First-principles data

crystal & symmetry & measured & functional & result \\
\hline
ZnCl2 & Pnnm & ZnCl2 (P21/c): volume 25.33 Å³/atom (diffraction) & PET-OMAD-S (machine-learned potential) & volume 20.3 Å3/atom \\
BC2O & P2221 & - & TPSS & density of states at the Fermi energy 0.274 states/eV per atom \\
In2Ga2N3As & Pmm2 & - & PET-MAD-S 1.6 (machine-learned potential) & arithmetic mean of the Voigt and Reuss shear moduli 56.23 GPa; isotropic Young's modulus in the Voigt–Reuss–Hill (VRH) scheme 146.2 GPa \\
Sn3GeSe4 & Pm & - & LDA+SOC & calculated min. direct gap 0.863 eV \\